Computed values

revPBE run on VPd3 (space group Pm-3m) finished: atomic volume = 15 Å^3/atom [expt.: VPd3 (I4/mmm): volume 14.34 Å³/atom (diffraction)]